DFT results

| crystal | space group | case | theory | atomic volume [Å3/atom] | experiment |
|---|---|---|---|---|---|
| NbW2Mo3S6Se6 | P-62m | -1.5% axial strain in the [0001] direction | rev-vdW-DF2 | 19 | - |
| B33 CuZr | - | +3% axial strain in the [001] direction | GGA-PBEsol | 17 | - |
| intermetallic CoAg2Cu2 | R3m | +1.5% isotropic strain within the (0001) plane | GGA-PBEsol | 14 | - |
| neodymium cobalt phosphide (Nd2Co12P7) | P-6 | - | GGA-PBE | 12 | - |
| rutile NbO2 | - | 6 GPa | GGA-PBEsol | 11 | NbO2 (I41/a) at ambient pressure: volume = 11.72 Å³/atom (diffraction) |
| intermetallic Sr2MnRePb4 | I-4m2 | - | DFT-LDA | 27 | - |
| Mn4FeGe3 | P-31m | - | GGA-PBE | 14 | - |
| CuPt-ordered In0.5Ga0.5Sb | - | 1 GPa | DFT-LDA | 30 | - |
| ruthenium niobium oxide (RuNbO4) | Cmmm | - | MACE-MPA-0 (machine-learned potential) | 12 | - |
| GeScInSe4 | I-4m2 | - | GGA-PBEsol | 23 | - |
| tin hafnium zirconium oxide (Sn2HfZrO6) | R3m | - | AM05 | 14 | - |
| SnSi6C7 | I-4m2 | -2% isotropic strain within the (001) plane | PET-OMat-S (machine-learned potential) | 11 | - |